| crystal | space group | case | method | remark | result | measured |
|---|---|---|---|---|---|---|
| BaAl2HfO6 | R32 | - | DFT-PBEsol | - | me* 0.54 m0 | - |
| zirconium tin telluride ZrSnTe4 | - | two-dimensional crystal, +2% equibiaxial in-plane strain | revPBE | - | work function Φ 5.33 eV | - |
| La3TiAl2O9 | Cmmm | +1.6% biaxial strain in the (001) plane, other dimensions held | DFT-r2SCAN | - | DOS within ~0.4 eV of EF 0.198 states/eV per atom; spin polarization around the Fermi energy 67.34 %; maximum site-projected spin moment 0.720 μ_B; E_strained − E_unstrained 7.868 meV atom⁻¹; average in-plane stress (σxx + σyy)/2 (tensile > 0) 6.925 GPa | - |
| Mg6S3Se2Te | P3m1 | - | DFT-PBEsol | - | me* 0.22 m0 | - |
| trigonal Hf2SSe3 | P-3m1 | (0001) in-plane biaxial strain of -2% | CHGNet 0.3.0+D3(BJ) (machine-learned potential) | - | E_strained − E_unstrained 4.186 meV atom⁻¹; average in-plane stress (σxx + σyy)/2 (tensile > 0) -1.379 GPa | - |
| Fe5Co4Pt | P4/mmm | - | MS2 | doubtful: it includes the strain energy of another functional's geometry | E_f -0.20 eV/atom | - |
| orthorhombic bismuth antimonate | Cmmm | under an applied pressure of 12 GPa | DFT-PBE | without LO-TO splitting | highest optical phonon frequency at Γ 728 cm-1 | BiSbO4 (C2/c) at ambient pressure: highest zone-centre phonon 783 cm⁻¹ (powder, Raman) |
| monoclinic lutetium tantalate | P2_1/c | - | DFT-PBE | - | theoretical density 9.216 g/cm3; mean NN distance 2.000 Å; cell parameter a 7.600 Å; b-axis length 5.304 Å; c lattice constant 7.596 Å; conventional unit cell angle β 98.75 deg | LuTaO4 (phase not stated): density 9.75 g/cm³ |
| Hf3Zr2N5 | C2/m | - | SevenNet-0 (machine-learned potential) | - | bulk modulus K 270 GPa | - |
| orthorhombic tin zinc oxide Sn5ZnO6 | Pmm2 | ε_[010] = +2%, uniaxial | PBE+D3(BJ) | - | E_strained − E_unstrained 0.403 meV atom⁻¹; axial stress under uniaxial loading (tensile positive) 0.418 GPa | - |
| BiSbSTe2 | - | two-dimensional crystal | MACE-MPA-0 (machine-learned potential) | - | lowest zone-center optical phonon frequency (negative if imaginary) 39.72 cm-1 | - |
| ErCd | Pm-3m | - | DFT-r2SCAN | - | net magnetic moment μ 1.42 μB/atom | - |
| CdFeO2 | P4/mmm | - | DFT-PBE | doubtful: it includes the strain energy of another functional's geometry | E_f -0.74 eV/atom | - |
| hexagonal Zr3Si3P8 | P-6 | - | DFT-PBEsol | - | mean atomic volume 18.7 A^3/atom | - |
| orthorhombic vanadium monoselenide | Cmcm | (001) in-plane biaxial strain of +3% | DFT-PBEsol | - | net magnetic moment μ 0.00 μB/atom | - |
| tetragonal manganese indium gallium nitride Mn6InGaN2 | P4/mmm | -4.5% biaxial strain in (001), no Poisson relaxation | MACE-MPA-0 (machine-learned potential) | - | E_strained − E_unstrained 49.75 meV atom⁻¹; average in-plane stress (σxx + σyy)/2 (tensile > 0) -17.70 GPa | - |